{"compound": "Pb₂ZrTiO₆", "space_group": "Pmm2, No. 25", "method": "LDA+U", "remark": "without LO-TO splitting", "maximum zone-center phonon frequency (no LO-TO splitting) [1/cm]": 742}
{"compound": "ordered Si₂.₅Ge₀.₅C₂", "space_group": "Cm, No. 8", "method": "PET-OMAD-S (machine-learned potential)", "volume [Å3/atom]": 11.9}
{"compound": "ordered SnS₀.₅Se₀.₅", "space_group": "P4/mmm, No. 123", "method": "SevenNet-0 (machine-learned potential)", "lowest Γ-point phonon frequency excluding acoustic modes (imaginary reported as negative) [1/cm]": -121.7}
{"compound": "full-Heusler Li₂NaSb", "space_group": "Fm3̄m, No. 225", "method": "SCAN", "ΔHf [eV/atom]": -0.65}
{"compound": "Pb4SeTe3", "space_group": "R-3m", "system": "-1.2% biaxial strain in the (0001) plane", "method": "LDA", "calculated bandgap energy [eV]": 0.22}
{"compound": "mawbyite (H₂PbFe₂As₂O₁₀)", "system": "(100) in-plane biaxial strain of -3%", "method": "PBE", "magnetic moment per atom [Bohr magnetons per atom]": 0.53}
{"compound": "LiDySe₂", "space_group": "R3̄m, No. 166", "method": "PBEsol", "volume [Å3/atom]": 22.2}
{"compound": "In₃GaAl₂P₆", "space_group": "P3m1, No. 156", "system": "[112̄0]–[0001] shear strain: +1.12%", "method": "LDA", "average electron effective mass [m₀]": 0.13}
{"compound": "perovskite KNiF₃", "system": "uniaxial [110] strain of +2.4%", "method": "PBE+U", "remark": "doubtful", "harmonic mean of the directional hole effective masses [m₀]": 6.240}
{"compound": "VN", "space_group": "P6₃mc, No. 186", "system": "in the MoN lattice", "method": "PBEsol", "⟨dNN⟩ [angstrom]": 2.127, "V-site bond length averaged over the 6 nearest neighbours [angstrom]": 2.161}
{"compound": "sulvanite Cu3NbSe4", "space_group": "P-43m", "method": "PBE", "remark": "without LO-TO splitting", "maximum zone-center phonon frequency (no LO-TO splitting) [1/cm]": 305}
{"compound": "MoSiC₂", "space_group": "P6₃mc, No. 186", "method": "r2SCAN+D3(BJ)", "volume [Å3/atom]": 11.5}
{"compound": "TaMoSe₄", "system": "2D sheet, uniaxial ΔL/L0 = +3% along the in-plane direction orthogonal to a shortest lattice vector", "method": "PBE", "remark": "without LO-TO splitting", "maximum zone-center phonon frequency (no LO-TO splitting) [1/cm]": 294}
{"compound": "B₂NAs", "space_group": "P6̄m2, No. 187", "method": "rev-vdW-DF2", "ρ [g/cm3]": 3.428, "⟨dNN⟩ [angstrom]": 1.764, "lattice parameter along the a axis [angstrom]": 3.055, "length of lattice vector c [angstrom]": 6.627, "As-site bond length averaged over the 3 nearest neighbours [angstrom]": 1.764}
{"compound": "InAlPAs", "space_group": "R3m, No. 160", "method": "PBEsol", "lowest Γ-point phonon frequency excluding acoustic modes (imaginary reported as negative) [1/cm]": 59.51}
{"compound": "V₂CP", "space_group": "P6₃/mmc, No. 194", "system": "in the Nb₂CP lattice", "method": "r2SCAN", "average DOS within approximately ±0.2 eV of the Fermi level [states/eV per atom]": 0.602}
{"compound": "Cs₃CoBr₅", "space_group": "I4/mcm, No. 140", "system": "+2% equibiaxial strain in (001), other strain components zero", "method": "PBE", "⟨dNN⟩ [angstrom]": 3.001, "shortest bond length from Co to its first coordination sphere [angstrom]": 2.405, "distance from Co to its farthest first-shell neighbor [angstrom]": 2.405}
{"compound": "Li2SnWTe6", "space_group": "R3", "method": "PET-OMat-S (machine-learned potential)", "bulk modulus B0 [GPa]": 14}
{"compound": "rock salt ScN", "method": "PBE", "ΔHf [eV/atom]": -1.92, "observed": "formation enthalpy = -285 kJ/mol (298 K)"}
{"compound": "MgPtTiO₄", "space_group": "Imma, No. 74", "system": "uniaxial [001] strain of +2%", "method": "MACE-MPA-0 (machine-learned potential)", "E_strained − E_unstrained [meV per atom]": 0.796, "tension-positive uniaxial stress [GPa]": 1.138}
{"compound": "ordered In₀.₅Ga₀.₅Se", "space_group": "R3m, No. 160", "system": "uniaxial [11̄00] strain of +4.5%", "method": "PET-OMAD-S+D3(BJ) (machine-learned potential)", "E_strained − E_unstrained [meV per atom]": 9.827, "tension-positive uniaxial stress [GPa]": 2.813}
{"compound": "hexagonal WO3", "space_group": "P6/mmm", "system": "at 8 GPa", "method": "r2SCAN", "lattice parameter along the a axis [angstrom]": 7.299, "length of lattice vector c [angstrom]": 3.768, "ρ [g/cm3]": 6.643, "⟨dNN⟩ [angstrom]": 1.886, "observed": "WO3 (P21/c) at ambient pressure: density = 7.16 g/cm³ (crystalline, approximate); WO3 (P6/mmm) at ambient pressure: a = 7.298, c = 3.899 Å (diffraction)"}
{"compound": "wurtzite CuCl", "space_group": "P63mc", "system": "+1.6% uniaxial strain along [1-100]", "method": "GFN1-xTB (tight binding)", "volume [Å3/atom]": 21.0, "observed": "unstrained CuCl (P63mc): volume = 21.25 Å³/atom (diffraction)"}
{"compound": "MoTaC2", "space_group": "P-3m1", "method": "PBE+SOC", "average DOS within approximately ±0.2 eV of the Fermi level [states/eV per atom]": 0.583, "mean Fermi velocity ⟨vF⟩ [10⁵ m/s]": 3.808}
{"compound": "Li₂VBiO₆", "space_group": "R3, No. 146", "method": "PBEsol", "harmonic mean of the directional hole effective masses [m₀]": 1.476}
{"compound": "Co₇Ni", "space_group": "Pmm2, No. 25", "system": "(001) in-plane biaxial strain of -1.5%", "method": "r2SCAN", "average DOS within approximately ±0.2 eV of the Fermi level [states/eV per atom]": 0.747, "spin polarization around the Fermi energy [%]": -67.33, "highest spin magnetic moment among all atomic sites [μB]": 1.824, "E_strained − E_unstrained [meV per atom]": 5.740, "average in-plane stress (σxx + σyy)/2 (tensile > 0) [GPa]": -6.090}
{"compound": "HfTiO4", "space_group": "C2/m", "system": "+3% biaxial strain in the (010) plane, other dimensions held", "method": "r2SCAN+D3(BJ)-ATM", "E_strained − E_unstrained [meV per atom]": 30.60, "average in-plane stress (σxx + σyy)/2 (tensile > 0) [GPa]": 11.92}
{"compound": "TlNbSe2Te2", "space_group": "P-6m2", "method": "rev-vdW-DF2", "calculated bandgap energy [eV]": 0.00}
{"compound": "ReFeNi₂", "space_group": "Pmmm, No. 47", "method": "MACE-MPA-0 (machine-learned potential)", "remark": "not the ground state", "modulus of rigidity (Hill average) [GPa]": 106.1, "VRH-averaged elastic modulus E [GPa]": 274.5, "highest Γ-point phonon frequency of the simulation cell [1/cm]": 251.0, "Hill-averaged Poisson ratio": 0.294, "polycrystalline longitudinal elastic wave velocity vl [km s⁻¹]": 5.438, "S-wave velocity of the polycrystalline material [km s⁻¹]": 2.938}
{"compound": "BiI₃", "space_group": "P3̄1m, No. 162", "method": "PBE+D3(BJ)", "remark": "without LO-TO splitting", "maximum zone-center phonon frequency (no LO-TO splitting) [1/cm]": 140}
{"compound": "Cr₃CoS₄Br₄", "system": "2D sheet, uniaxial strain of -1.2% parallel to the shortest primitive vector", "method": "PBE", "highest spin magnetic moment among all atomic sites [μB]": 2.838, "E_strained − E_unstrained [meV per atom]": 1.373, "in-plane uniaxial stress (+ tensile, − compressive) [N/m]": -1.359}
{"compound": "Ba2LaTaO6", "space_group": "R-3", "method": "PBEsol", "lowest Γ-point phonon frequency excluding acoustic modes (imaginary reported as negative) [1/cm]": 31.34}